{"formula": "MgHgBi", "sg": "F-43m", "xc": "DFT (PBEsol)", "formation enthalpy [eV/atom]": -0.04}
{"formula": "TiO2", "sg": "P42/nmc", "case": "at 2 GPa", "xc": "DFT (PBE)", "calculated bandgap energy [eV]": 2.47, "expt.": "TiO2 (phase not stated) at ambient pressure: band gap = 3.05 eV (above 800 K)"}
{"formula": "HfTi2VO8", "sg": "P2", "xc": "DFT-LDA", "a [Å]": 5.338, "unit-cell edge length b [Å]": 5.348, "c-axis length [Å]": 5.520, "calculated density [g cm⁻³]": 5.450, "⟨dNN⟩ [Å]": 1.905, "cell angle beta (conventional cell) [degrees]": 118.8}
{"formula": "In2O3", "sg": "P-4m2", "xc": "DFT (PBE)", "remark": "doubtful: it includes the strain energy of another functional's geometry", "formation enthalpy [eV/atom]": -1.23, "expt.": "In2O3 (C-M2O3 type, Ia-3): formation enthalpy = -926 kJ/mol (298 K)"}
{"formula": "MnFeO3", "sg": "R3c", "xc": "r2SCAN meta-GGA", "largest atomic spin magnetic moment [μB]": 3.971}
{"formula": "TaVN2", "sg": "P-6m2", "xc": "r2SCAN+SOC", "D(E) averaged from about 0.2 eV below to about 0.2 eV above EF [states/eV per atom]": 0.057}
{"formula": "ZrSi2 (zirconium disilicide)", "sg": "Cmcm", "xc": "DFT (PBEsol)", "D(E) averaged from about 0.2 eV below to about 0.2 eV above EF [states/eV per atom]": 0.244}
{"formula": "Sb2Se3 (antimony triselenide)", "case": "isolated sheet", "xc": "DFT (PBE)", "mean 2D Young's modulus [N/m]": 65.69}
{"formula": "IrRh", "sg": "P4/mmm", "xc": "DFT (PBE)", "mean atomic volume [Å³/atom]": 14.3}
{"formula": "BaPbO3", "sg": "Imma", "xc": "DFT (PBE)", "mean atomic volume [Å³/atom]": 16.4, "expt.": "volume = 15.44 Å³/atom (diffraction)"}
{"formula": "HfMoCN", "sg": "P3m1", "xc": "PW91", "remark": "doubtful: it includes the strain energy of another functional's geometry", "formation enthalpy [eV/atom]": -0.61}
{"formula": "BiSbSe3", "case": "isolated sheet", "xc": "HSE06@PBE", "calculated bandgap energy [eV]": 1.15}
{"formula": "TaSnS2Se2", "sg": "P-6m2", "xc": "PBE+D3(BJ)", "calculated bandgap energy [eV]": 0.00}
{"formula": "Ga2AlSb3", "sg": "P3m1", "xc": "DFT (PBE)", "remark": "without LO-TO splitting", "top zone-centre optical mode [cm-1]": 312}
{"formula": "Mo3ReS4Se4", "sg": "P3m1", "xc": "vdW-DF2", "D(E) averaged from about 0.4 eV below to about 0.4 eV above EF [states/eV per atom]": 0.239, "spin polarization ratio near the Fermi energy [%]": 13.61, "largest atomic spin magnetic moment [μB]": 0.340}
{"formula": "AgCuO", "sg": "Cmcm", "case": "+1.5% (100) biaxial strain", "xc": "DFT (PBEsol)", "maximum first-shell bond length around oxygen [Å]": 1.826, "strain along the (100) plane normal [%]": -1.291}
{"formula": "ZrTa3Si4", "sg": "Pmm2", "case": "at 4 GPa", "xc": "DFT-LDA", "mean atomic volume [Å³/atom]": 15.5}
{"formula": "Ba2SnTiO6", "sg": "Amm2", "xc": "DFT (PBEsol)", "calculated bandgap energy [eV]": 2.21}
{"formula": "fluorite-type AuGa2", "xc": "DFT (PBE)", "D(E) averaged from about 0.2 eV below to about 0.2 eV above EF [states/eV per atom]": 0.328, "mean Fermi velocity ⟨vF⟩ [10⁵ m/s]": 11.13}
{"formula": "SnSiO4", "sg": "C2", "case": "ε = +1.6% along [010], all other strain components zero", "xc": "DFT (PBEsol)", "calculated direct gap Eg,dir [eV]": 2.974}
{"formula": "SrAsFeCrO6", "sg": "R3", "xc": "DFT (PBE)", "D(E) averaged from about 0.2 eV below to about 0.2 eV above EF [states/eV per atom]": 0.329, "spin polarization ratio near the Fermi energy [%]": -99.99, "largest atomic spin magnetic moment [μB]": 3.666}
{"formula": "Sr2AgAuP2", "sg": "P-6m2", "xc": "r2SCAN meta-GGA", "remark": "doubtful", "D(E) averaged from about 0.2 eV below to about 0.2 eV above EF [states/eV per atom]": 0.019}
{"formula": "CoPdMn", "sg": "P-3m1", "xc": "MACE-MPA-0 (machine-learned potential)", "remark": "not the ground state", "formation enthalpy [eV/atom]": 0.11}
{"formula": "Ta2NbVO10", "sg": "Pmm2", "xc": "r2SCAN meta-GGA", "mean atomic volume [Å³/atom]": 12.0}